At the r2SCAN meta-GGA level, gamma-CuBr shows a mean atomic volume of 22.6 Å3/atom. Experimentally, it has a volume of 23.09 Å³/atom (diffraction).
At the r2SCAN meta-GGA level, Sr2Mg2Ga15 (R-3m) shows a mean atomic volume of 19.7 Å3/atom.
At the r2SCAN+rVV10 level, YGeTe$_{3}$ (C2/m) shows a mean atomic volume of 31.7 Å3/atom.
According to r2SCAN+rVV10, Ga$_{2}$BiP (P$\bar{4}$m2) has a mean atomic volume of 25.3 Å3/atom.
According to r2SCAN meta-GGA, CaMgZn (Amm2) has a mean atomic volume of 23.7 Å3/atom.
At the HSE06 hybrid DFT level, La$_{2}$SF$_{4}$ (R$\bar{3}$m) shows a mean atomic volume of 16.2 Å3/atom.
At the r2SCAN+rVV10 level, La$_{16}$MoPd$_{15}$Sb$_{32}$ (I$\bar{4}$2m) shows a mean atomic volume of 25.6 Å3/atom.
According to r2SCAN+U, Ca3Ni2O7 (Cmc21) has a mean atomic volume of 10.9 Å3/atom.
At the r2SCAN meta-GGA level, LaPb$_{2}$Bi$_{2}$ (Cmcm) shows a mean atomic volume of 32.1 Å3/atom.
According to r2SCAN meta-GGA, ThHf$_{2}$N$_{4}$ (Cmcm) has a mean atomic volume of 13.3 Å3/atom.
At the r2SCAN meta-GGA level, Mg$_{2}$AgAl (Fm$\bar{3}$m) shows a mean atomic volume of 18.6 Å3/atom.
According to r2SCAN+rVV10, SnSbTe$_{3}$ (P2$_{1}$/m) has a mean atomic volume of 32.5 Å3/atom.
According to HSE06 hybrid DFT, perovskite GdGaO$_{3}$ has a mean atomic volume of 11.2 Å3/atom.
At the r2SCAN+rVV10 level, Cu$_{16}$Mg$_{8}$Sn$_{7}$RuTe$_{32}$ (I$\bar{4}$2m) shows a mean atomic volume of 29.2 Å3/atom.
According to r2SCAN+rVV10, CsK$_{4}$CuAs$_{2}$ (P6$_{3}$/mmc) has a mean atomic volume of 33.9 Å3/atom.
According to r2SCAN+rVV10, Rb2Sn2Te3 (C2/c) has a mean atomic volume of 39.3 Å3/atom.